Measurements on O2 Si1 (amorphous) find an electron mass of 0.5 m_e (film, tunnelling effective mass, thermally grown thin oxide, Fowler-Nordheim tunnelling).
Task: estimate the GGA-PBEsol result for O2 Si1 (space group P213, cubic) (uniaxial strain ε = +2.4% along [110]).
Answer: electron effective mass m* 0.56 m0

Experimentally, unstrained MgRh2O4 (Fd-3m) has a volume of 11.08 Å³/atom (diffraction).
Q: What does PET-OMat-S (machine-learned potential) give for spinel MgRh2O4 (space group Fd-3m) (-1% uniaxial strain along [001])?
A: The V/N is 11 Å^3/atom.

Q: What does GGA-PBEsol give for B1 In1 N1 Sb1 (space group P3m1, trigonal) (biaxial ε∥ = +0.75%, (11-20) plane)?
A: The V/N is 17 Å^3/atom.

Task: estimate the r2SCAN+rVV10 result for ordered W0.5Mo0.5S2 (space group P-6m2, hexagonal) (uniaxial strain ε = +3.6% along [0001]).
Answer: V/N 19 Å^3/atom

Experiment gives In0.5Al0.5N (alloy, wurtzite, P63mc) an optical gap of 2.56 eV (film, sputtered on sapphire, degenerate n-type 10^20-10^21 cm-3, Burstein-Moss shifted).
Task: estimate the GW (G₀W₀@PBE) result for ordered In0.5Al0.5N (space group P3m1, trigonal) (under uniaxial strain of +1.5% in the [0001] direction, other dimensions fixed).
Answer: theoretical band gap Eg 1.5 eV

Task: estimate the r²SCAN result for cubic Laves phase YIr2.
Answer: electronic DOS in a window of about ±0.2 eV centered on the Fermi energy 0.560 states/eV per atom

Q: What does GGA-PBEsol give for O6 Re1 W1 (space group P4/mmm, tetragonal) (uniaxial strain ε = +1% along [001])?
A: The electronic DOS in a window of about ±0.2 eV centered on the Fermi energy is 0.170 states/eV per atom, the strain energy per atom is 2.366 meV atom⁻¹ and the longitudinal stress in uniaxial tension (+) or compression (−) is 6.058 GPa.

Task: estimate the r²SCAN result for Ba1 Hf1 Ir6 Si4 (space group P6/mmm, hexagonal) (remark: doubtful).
Answer: electronic DOS in a window of about ±0.4 eV centered on the Fermi energy 0.320 states/eV per atom

Q: What does GGA-PBEsol give for In3 N6 Sc2 Y1 (space group Cm, monoclinic)?
A: The V/N is 12 Å^3/atom.

Task: estimate the GGA-PBE result for Br2 Cl1 Li1 Na2 (space group P3m1, trigonal).
Answer: theoretical band gap Eg 4.3 eV

Task: estimate the DFT-LDA result for Cd1 Se1 Te1 Zn1 (space group R3m, rhombohedral) (biaxial ε∥ = +2.4%, (10-10) plane) (remark: without LO-TO splitting).
Answer: highest optical phonon frequency at Γ 181 cm^-1

Task: estimate the GGA-PBE result for Re2Fe21C6 (space group Fm-3m).
Answer: largest atomic spin magnetic moment 2.670 Bohr magnetons

As measured, Nb1 Si2 (P6222) has a formation enthalpy of -134.2 kJ/mol.
Task: estimate the SevenNet-l3i5 (machine-learned potential) result for Nb1 Si2 (space group Cmcm, orthorhombic).
Answer: formation energy from the elements -0.5 eV per atom

Task: estimate the GGA-PBE result for hcp Cu (space group P63/mmc, hexagonal) (uniaxial strain ε = +3% along [11-20]) (remark: without LO-TO splitting).
Answer: highest optical phonon frequency at Γ 238 cm^-1

In experiments on unstrained AlP (phase not stated), the band gap is 2.45 eV (approximate).
Q: What does PBE0 give for 2H-AlP (uniaxial strain ε = -2% along [1-100])?
A: The theoretical band gap Eg is 3.2 eV.

Task: estimate the GGA-PBEsol result for Fe2RhCo (space group Cmmm).
Answer: largest Rh–ligand distance in the first coordination shell 2.876 Å

Experimentally, InN (P63mc) has a band gap of 0.7 eV (photoluminescence).
Q: What does r²SCAN give for wurtzite InN (space group P63mc, hexagonal) (remark: doubtful: so small a gap may close between the k-points)?
A: The theoretical band gap Eg is 0.1 eV.

Task: estimate the rev-vdW-DF2 result for H1 Se1 (space group P41212, tetragonal).
Answer: hole conductivity effective mass (directional harmonic mean) 1.451 m0, shear modulus (VRH average) 6.56 GPa, Young's modulus (Voigt–Reuss–Hill average) 16.68 GPa, elastic stiffness c11 18.34 GPa and elastic stiffness c12 8.48 GPa

Experiment gives unstrained S1 Se1 Zr1 (alloy, P-3m1) a band gap of 1.32 eV (optical absorption).
Task: estimate the r²SCAN result for S1 Se1 Zr1 (space group P3m1, trigonal) (uniaxial strain ε = +1.2% along [11-20]).
Answer: theoretical band gap Eg 0.7 eV

Task: estimate the GGA-PBE result for Ca1 Cd1 F4 (space group P4/mmm, tetragonal) (biaxial ε∥ = +1.6%, (100) plane) (remark: doubtful).
Answer: wavenumber of the lowest-lying optical phonon at the Brillouin zone centre (negative if imaginary) 40.69 cm^-1

Task: estimate the vdW-DF-cx result for Bi6 Li1 Se8 (space group R-3, rhombohedral).
Answer: V/N 28 Å^3/atom

Q: What does r2SCAN+rVV10 give for Re1 S2 Te2 V1 (space group Pm, monoclinic)?
A: The electronic DOS in a window of about ±0.4 eV centered on the Fermi energy is 0.453 states/eV per atom.

Task: estimate the LDA (VWN) result for Ag1 Mn1 Pb1 Pt1 (space group F-43m, cubic).
Answer: magnetic moment per atom 1.1 μB/atom

Task: estimate the GFN1-xTB (tight binding) result for Mo1 Nb1 S3 Se1 (space group Pm, monoclinic).
Answer: wavenumber of the lowest-lying optical phonon at the Brillouin zone centre (negative if imaginary) 108.9 cm^-1

Q: What does GGA-PBE give for Ge1 Ni3 Pt1 Si3 (space group Pm, monoclinic) (biaxial ε∥ = +0.5%, (001) plane)?
A: The V/N is 14 Å^3/atom.

Q: What does GGA-PBEsol give for Li4 Nb1 O4 (space group I4/m, tetragonal) (uniaxial strain ε = +3% along [100])?
A: The strain energy per atom is 2.135 meV atom⁻¹ and the longitudinal stress in uniaxial tension (+) or compression (−) is 2.371 GPa.

Task: estimate the GGA-PBE result for Nb1 O4 Sc1 (space group P-4m2, tetragonal) (at a pressure of 6 GPa).
Answer: V/N 10 Å^3/atom

Task: estimate the GGA-PBEsol result for ordered Hf0.5Zr0.5C (space group P4/mmm, tetragonal) (uniaxial strain ε = -3% along [100]).
Answer: electronic DOS in a window of about ±0.2 eV centered on the Fermi energy 0.141 states/eV per atom

Q: What does GGA-PBEsol give for Al4 Cu3 Ni1 (space group Pmmm, orthorhombic) (under uniaxial strain of +3.6% in the [100] direction, other dimensions fixed)?
A: The longitudinal stress in uniaxial tension (+) or compression (−) is 5.447 GPa.

Task: estimate the PET-OMat-S (machine-learned potential) result for Co5 Mn2 Ni1 (space group P4/mmm, tetragonal).
Answer: bulk modulus K 115 GPa

Q: What does HSE06@PBE give for In2Si2O7 (space group C2/m) (+2% biaxial strain in the (001) plane, other dimensions held)?
A: The theoretical minimum direct energy gap is 4.341 eV.

Task: estimate the DFT-LDA result for Ni1 Zr2 (space group I4/mcm, tetragonal) (biaxial ε∥ = -2.4%, (001) plane).
Answer: electronic DOS in a window of about ±0.2 eV centered on the Fermi energy 0.913 states/eV per atom, strain energy per atom 13.89 meV atom⁻¹ and direction-averaged in-plane stress σip (positive for tension) -5.348 GPa